Simulation summary

HSE06+D3(BJ) run on VMoTa2S8 [Pmm2, orthorhombic] finished: net spin moment = 0.17 μB per atom
r²SCAN run on ZrTi2Sr3O9 [P-3m1, trigonal], (0001) plane strained biaxially by +2.4%, remaining dimensions unchanged (remark: doubtful: two programs disagree under PBEsol) finished: total energy per atom referenced to zero strain = 18.47 meV per atom
r²SCAN run on Ni2CoFe3 [P4/mmm, tetragonal] (remark: without LO-TO splitting) finished: highest phonon wavenumber at q = 0 (without LO–TO splitting) = 316 cm⁻¹
AM05 run on Sc2Sr3O5S [P4/mmm, tetragonal], under biaxial strain of +1.5% in the (001) plane finished: total energy per atom referenced to zero strain = 5.276 meV per atom, average of the two in-plane principal stresses (tension taken as positive) = 3.460 GPa
HSE06 run on cubic cadmium selenide [F-43m, cubic], under uniaxial strain of +3% in the [110] direction finished: volume per atom = 29.2 Å³/atom; vs expt.: unstrained CdSe (P63mc): volume 28.05 Å³/atom (diffraction)
SevenNet-l3i5 (machine-learned potential) run on Ni2PdMoGe2 [P4mm, tetragonal], under uniaxial strain of -0.5% in the [001] direction (remark: without LO-TO splitting) finished: highest phonon wavenumber at q = 0 (without LO–TO splitting) = 280 cm⁻¹
HSE06 run on BaSrHf3O8 [Cm] finished: density = 7.188 g/cm^3, average nearest-neighbor distance = 2.135 Å, length of lattice vector a = 12.17 Å, unit-cell parameter b = 6.551 Å, c lattice constant = 5.495 Å, lattice angle β of the conventional cell = 110.4 degrees
vdW-DF-cx run on BaPtTe6 [P-1] (remark: doubtful: it includes the strain energy of another functional's geometry) finished: enthalpy of formation = -0.32 eV per atom